DFT results

Mg2Si (Fm-3m), -1.5% uniaxial strain along [001] by LDA (remark: doubtful: the gap is so narrow that the bands may be crossed or inverted) → calculated minimum direct band gap 1.817 eV [experimental value: unstrained Mg2Si (Fm-3m): smallest direct gap = 2.17 eV (roughly, at 77 K, by reflectivity)]
KF (Fm-3m) by HSE06 → calculated minimum direct band gap 8.360 eV [experimental value: band gap = 10.8 eV (rock salt, mostly low-temperature values)]